First-principles data

[GGA-PBEsol] MgZr2ScRu2 [I4mm, no. 107]: V/N = 18 Å³/atom
[r²SCAN] YAuSi [P-62m, no. 189]: V/N = 20 Å³/atom; vs observed: YAuSi (P63mc): volume 20.03 Å³/atom (diffraction)
[r²SCAN+D3(BJ)] 1T-vanadium(II) bromide (remark: not the ground state): V/N = 26 Å³/atom
[PET-OMAD-S (machine-learned potential)] Zr2Nb2C3 [C2/m, no. 12]: V/N = 14 Å³/atom